Ge₂TeSe (space group No. 186) (temperature: 600, bands: hse06, carriers: holes, doping: 19) was studied in perturbation theory (r²SCAN), where its high-frequency dielectric constant ε_∞ used in the AMSET calculation equals 18.2. Within r²SCAN, Hf₂Ge (space group No. 140) is found to have an E_f of -0.7 eV/atom. Within r²SCAN, Tl3CuSn2S6 (space group P63) is found to have a calculated bandgap energy of 0.5 eV. MgNaN (space group No. 129) was studied in r²SCAN+rVV10, where its cell volume per atom equals 13 Å³/atom. Os₂LaSi₂ (space group No. 139) was studied in r²SCAN, where its E_f equals -0.8 eV/atom. LaSrLiCl₆ (space group No. 143) was studied in r²SCAN+rVV10 (remark: without LO-TO splitting), where its top zone-centre optical mode equals 247 cm^-1. Within GGA-PBEsol, GaO₂H (space group No. 160) is found to have a cell volume per atom of 9 Å³/atom. When GaO2H (Pnma) is measured, the volume is 8.21 Å³/atom (303 K, diffraction). BaZrB₂O₆ (space group No. 148) was studied in r²SCAN, where its density equals 4.37 g/cm³, its decomposition energy (negative if stable) equals -29 meV atom⁻¹ and its atomisation energy per atom equals 6.89 eV/atom.